Calculations on KAlH2 [Cmcm, #63] with PBEsol yield a heat of formation of -0.19 eV atom⁻¹.
With PET-OMAD-S (machine-learned potential), we obtain for Mg3Ge2CN6 [C2/m] a heat of formation of -0.22 eV atom⁻¹.
Calculations on AuB4 [R-3m, #166] with r2SCAN yield a heat of formation of 0.59 eV atom⁻¹.
Calculations on InAlTe2 [R-3m, #166] with LDA yield a heat of formation of -0.29 eV atom⁻¹.
Calculations on Ba4Sr2Te3S3 [Cm] with revTPSS (remark: doubtful: it includes the strain energy of another functional's geometry) yield a heat of formation of -2.00 eV atom⁻¹.
With r2SCAN-L, we obtain for SbAsP6 [R3, #146] a heat of formation of 0.09 eV atom⁻¹.
Calculations on Mg3Hf2 [R-3m, #166] with LDA yield a heat of formation of 0.04 eV atom⁻¹.
Calculations on K2GeCl6 [I4/m] with SCAN (remark: doubtful: it includes the strain energy of another functional's geometry) yield a heat of formation of -1.59 eV atom⁻¹.
With r2SCAN, we obtain for Ag3BiS2Te2 [C2, #5] a heat of formation of -0.07 eV atom⁻¹.
Calculations on Cs2LiAg3F6 [C2, #5] with PET-MAD-S 1.6 (machine-learned potential) yield a heat of formation of -2.04 eV atom⁻¹.
Calculations on Y2Ir3Ga [R-3m] with LDA (remark: doubtful: it includes the strain energy of another functional's geometry) yield a heat of formation of -0.85 eV atom⁻¹.
Calculations on La2AuO2 [I4/mmm, #139] with r2SCAN+rVV10 yield a heat of formation of -2.84 eV atom⁻¹.
With r2SCAN, we obtain for Ba4Sc4As3P [I4mm, #107] a heat of formation of -1.11 eV atom⁻¹.
Calculations on SrPdP [P6_3/mmc, #194] with vdW-DF3-opt2 yield a heat of formation of -1.04 eV atom⁻¹.
As measured, Nb2N (P-31m) has a formation enthalpy of -255.6 kJ/mol (298.15 K, combustion bomb calorimetry). With r2SCAN, we obtain for beta-diniobium nitride a heat of formation of -1.06 eV atom⁻¹.
With PBEsol, we obtain for NaBiSSe [R3m, #160] a heat of formation of -0.75 eV atom⁻¹.
Calculations on Pb2CdSnSe4 [P2/m] with rVV10 yield a heat of formation of -0.53 eV atom⁻¹.
Calculations on LiBaSeH [P4/nmm, #129] with mBEEF yield a heat of formation of -1.25 eV atom⁻¹.
Calculations on Nb2Ti3Ir [R-3m, #166] with LDA (remark: doubtful: it includes the strain energy of another functional's geometry) yield a heat of formation of -0.30 eV atom⁻¹.
Calculations on BaGa2Al4 [Cmmm] with PBEsol yield a heat of formation of -0.25 eV atom⁻¹.
With WC, we obtain for BaTl2Te4 [Cccm, #66] (remark: doubtful: it includes the strain energy of another functional's geometry) a heat of formation of -0.55 eV atom⁻¹.
With PET-OMat-S (machine-learned potential), we obtain for MoWFe8 [Cmmm, #65] a heat of formation of 0.04 eV atom⁻¹.
Calculations on Pr2Mn4Si3Ge [Amm2] with MS1 (remark: doubtful: it includes the strain energy of another functional's geometry) yield a heat of formation of -0.52 eV atom⁻¹.
Calculations on Ta3MnRh4 [I4/mmm, #139] with HSE06 yield a heat of formation of -0.59 eV atom⁻¹.
With PBEsol, we obtain for WHfTiO6 [P1] a heat of formation of -2.48 eV atom⁻¹.
Calculations on Sr3BN3 [P4/mmm] with r2SCAN+SOC yield a heat of formation of -1.11 eV atom⁻¹.
Calculations on Pb4PBiO [I4mm] with PBEsol yield a heat of formation of -0.15 eV atom⁻¹.
Calculations on BaPdSnSi2 [I4mm] with OFR2 yield a heat of formation of -0.52 eV atom⁻¹.
Calculations on Hg2Be2SSe3 [P3m1, #156] with PBEsol yield a heat of formation of -0.42 eV atom⁻¹.
With vdW-DF, we obtain for KMoCl6 [R-3, #148] a heat of formation of -1.59 eV atom⁻¹.
With MACE-MPA-0 (machine-learned potential), we obtain for Sr2HfPtO6 [C2/m] a heat of formation of -2.62 eV atom⁻¹.
With PBEsol, we obtain for PbMg3SeTe3 [Pmm2] a heat of formation of -0.69 eV atom⁻¹.